Simulation summary

Within r²SCAN, a neutral O vacancy (site 1 of 4) in LaNbO4 (P21) (24-atom cell) is found to have a calculated largest energy gap near the Fermi level of 2.825 eV and a calculated energy gap between occupied and unoccupied states of 0.422 eV. As measured, LaNbO4 (C2/c) has an optical gap of 4.35 eV (from a fit that allows for excitons, at an unstated temperature, by diffuse reflectance, on a powder). Fe substituting for Mn in MgMnC2O6 (R-3) (1 in 4) was studied in HSE (remark: doubtful), where its calculated largest energy gap near the Fermi level equals 4.163 eV.